DFT results

Experiment gives Y2O3 (Ia-3) a highest zone-centre phonon of 592 cm⁻¹ (powder, Raman). Within PBEsol, A-type Y2O3 (remark: without LO-TO splitting) is found to have a highest optical phonon frequency at Γ of 504 cm-1.

half-Heusler LiCdN [F-43m] was studied in LDA (remark: without LO-TO splitting), where its highest optical phonon frequency at Γ equals 346 cm-1.

hexagonal ReB2 [P63/mmc] was studied in PBEsol (remark: without LO-TO splitting), where its highest optical phonon frequency at Γ equals 800 cm-1.

Within PET-MAD-S 1.6 (machine-learned potential), TiWIrAl [F-43m] (remark: without LO-TO splitting) is found to have a highest optical phonon frequency at Γ of 304 cm-1.